Computed values

PbGe2SeTe2 [P3m1] was studied in rVV10, where its second-order elastic constant C<sub>13</sub> equals 22.34 GPa, its second-order elastic constant C<sub>33</sub> equals 39.05 GPa, its second-order elastic constant C<sub>44</sub> equals 18.96 GPa and its ν<sub>H</sub> equals 0.265. Na<sub>6</sub>OPo<sub>2</sub> [#164] was studied in GGA-PBEsol, where its second-order elastic constant C<sub>13</sub> equals 14.59 GPa, its second-order elastic constant C<sub>33</sub> equals 36.73 GPa, its second-order elastic constant C<sub>44</sub> equals 15.27 GPa, its ν<sub>H</sub> equals 0.250, its speed of sound (longitudinal, polycrystalline) equals 3.148 km/s and its shear sound speed (polycrystalline) equals 1.818 km/s. Fe<sub>6</sub>ZnSi [#123] was studied in r²SCAN (remark: doubtful: it relaxed to a cell whose proportions differ from the given one's by over 8%), where its second-order elastic constant C<sub>13</sub> equals 161.5 GPa, its second-order elastic constant C<sub>33</sub> equals 193.9 GPa, its second-order elastic constant C<sub>44</sub> equals 131.8 GPa, its maximum local spin moment equals 2.625 μB, its ν<sub>H</sub> equals 0.344 and its speed of sound (longitudinal, polycrystalline) equals 5.818 km/s. ordered CuIn<sub>0.5</sub>Al<sub>0.5</sub>S<sub>2</sub> [#121] was studied in HISS, where its second-order elastic constant C<sub>13</sub> equals 63.42 GPa, its second-order elastic constant C<sub>33</sub> equals 101.7 GPa, its second-order elastic constant C<sub>44</sub> equals 44.75 GPa, its ν<sub>H</sub> equals 0.315, its speed of sound (longitudinal, polycrystalline) equals 5.465 km/s and its shear sound speed (polycrystalline) equals 2.840 km/s. CaCdLaAg [#99] was studied in GGA-PBEsol, where its second-order elastic constant C<sub>13</sub> equals 38.87 GPa, its second-order elastic constant C<sub>33</sub> equals 64.23 GPa, its second-order elastic constant C<sub>44</sub> equals 29.31 GPa, its ħω_p (directional average) equals 3.826 eV, its intraband plasma frequency ω<sub>p</sub> (E ∥ ab) equals 4.285 eV and its ω<sub>p</sub> ∥ c equals 2.682 eV. GaB<sub>2</sub>P<sub>2</sub>Sb [#156] was studied in HISS, where its second-order elastic constant C<sub>13</sub> equals 45.21 GPa, its second-order elastic constant C<sub>33</sub> equals 297.1 GPa, its second-order elastic constant C<sub>44</sub> equals 88.14 GPa, its ν<sub>H</sub> equals 0.184, its theoretical Vickers hardness (H<sub>v</sub>, empirical model) equals 14.54 GPa and its speed of sound (longitudinal, polycrystalline) equals 7.303 km/s. ordered LiSrP<sub>0.5</sub>As<sub>0.5</sub> [#187] was studied in LDA, where its second-order elastic constant C<sub>13</sub> equals 27.41 GPa, its second-order elastic constant C<sub>33</sub> equals 73.30 GPa, its second-order elastic constant C<sub>44</sub> equals 41.73 GPa, its ν<sub>H</sub> equals 0.183, its speed of sound (longitudinal, polycrystalline) equals 5.210 km/s and its shear sound speed (polycrystalline) equals 3.245 km/s. ordered AlP<sub>0.2</sub>As<sub>0.8</sub> [#119] was studied in rev-vdW-DF2, where its second-order elastic constant C<sub>13</sub> equals 51.55 GPa, its second-order elastic constant C<sub>33</sub> equals 108.2 GPa, its second-order elastic constant C<sub>44</sub> equals 53.92 GPa, its ν<sub>H</sub> equals 0.253, its theoretical Vickers hardness (H<sub>v</sub>, empirical model) equals 6.311 GPa and its speed of sound (longitudinal, polycrystalline) equals 6.125 km/s. Within GGA-PBEsol, Sc2ZrIn [P4/mmm] is found to have a second-order elastic constant C<sub>13</sub> of 66.86 GPa, a second-order elastic constant C<sub>33</sub> of 96.45 GPa, a second-order elastic constant C<sub>44</sub> of 75.12 GPa, a ν<sub>H</sub> of 0.257, a speed of sound (longitudinal, polycrystalline) of 4.969 km/s and a shear sound speed (polycrystalline) of 2.841 km/s. ZrAgAl [P-6m2] was studied in SOGGA, where its second-order elastic constant C<sub>13</sub> equals 85.33 GPa, its second-order elastic constant C<sub>33</sub> equals 150.1 GPa, its second-order elastic constant C<sub>44</sub> equals 68.56 GPa, its ν<sub>H</sub> equals 0.274, its speed of sound (longitudinal, polycrystalline) equals 5.448 km/s and its shear sound speed (polycrystalline) equals 3.039 km/s. Within r²SCAN, anti-NiAs-type NbN is found to have a second-order elastic constant C<sub>13</sub> of 164.3 GPa, a second-order elastic constant C<sub>33</sub> of 665.7 GPa, a second-order elastic constant C<sub>44</sub> of 210.9 GPa, a ν<sub>H</sub> of 0.237, a speed of sound (longitudinal, polycrystalline) of 8.613 km/s and a shear sound speed (polycrystalline) of 5.054 km/s. In the lab, NbN (hexagonal epsilon-NbN, P63/mmc) shows a Poisson's ratio of 0.272 (ceramic, 300 K, ultrasonic interferometry), a longitudinal speed of sound of 8.77 km/s (ceramic, 300 K, ultrasonic interferometry) and a transverse speed of sound of 4.91 km/s (ceramic, 300 K, ultrasonic interferometry). Within GGA-PBEsol, Mg<sub>2</sub>Co<sub>3</sub>Ga [#166] is found to have a second-order elastic constant C<sub>13</sub> of 69.63 GPa, a second-order elastic constant C<sub>33</sub> of 212.5 GPa, a second-order elastic constant C<sub>44</sub> of 61.31 GPa, a maximum local spin moment of 1.288 μB, a ν<sub>H</sub> of 0.284 and a speed of sound (longitudinal, polycrystalline) of 5.860 km/s. Within HSE, VRuCo<sub>2</sub> [#123] is found to have a second-order elastic constant C<sub>13</sub> of 199.8 GPa, a second-order elastic constant C<sub>33</sub> of 457.9 GPa, a second-order elastic constant C<sub>44</sub> of 211.2 GPa, a ν<sub>H</sub> of 0.268, a speed of sound (longitudinal, polycrystalline) of 7.171 km/s and a shear sound speed (polycrystalline) of 4.039 km/s. NiAu<sub>2</sub>Zn [#123] was studied in GGA-PBEsol, where its second-order elastic constant C<sub>13</sub> equals 152.1 GPa, its second-order elastic constant C<sub>33</sub> equals 204.4 GPa, its second-order elastic constant C<sub>44</sub> equals 81.43 GPa, its ν<sub>H</sub> equals 0.363, its speed of sound (longitudinal, polycrystalline) equals 4.017 km/s and its shear sound speed (polycrystalline) equals 1.864 km/s. Rb<sub>2</sub>KAt<sub>3</sub> [#164] was studied in LDA, where its second-order elastic constant C<sub>13</sub> equals 11.71 GPa, its second-order elastic constant C<sub>33</sub> equals 17.71 GPa, its second-order elastic constant C<sub>44</sub> equals 11.87 GPa, its ν<sub>H</sub> equals 0.300, its speed of sound (longitudinal, polycrystalline) equals 2.103 km/s and its shear sound speed (polycrystalline) equals 1.124 km/s. Within HSE, CsScO<sub>2</sub> [#194] is found to have a second-order elastic constant C<sub>13</sub> of 31.45 GPa, a second-order elastic constant C<sub>33</sub> of 201.2 GPa, a second-order elastic constant C<sub>44</sub> of 28.20 GPa, a ν<sub>H</sub> of 0.275, a speed of sound (longitudinal, polycrystalline) of 5.635 km/s and a shear sound speed (polycrystalline) of 3.138 km/s.